ordered Mg₀.₅Zn₀.₅S₀.₅Se₀.₅ (No. 6), -1.6% equibiaxial strain in (001) by LDA -> volume 21.3 Å3/atom
Gd₂Pt₅Si₂ (No. 123) by SevenNet-0 (machine-learned potential) -> volume 17.6 Å3/atom
pyrite-type PbO2 (Pa-3), +1% uniaxial strain along [111] by PBEsol -> volume 12.9 Å3/atom [experimental value: unstrained PbO2 (P42/mnm): volume = 13.87 Å³/atom (diffraction)]
Ti3Fe2Pd (P4/mmm) by LDA -> volume 13.0 Å3/atom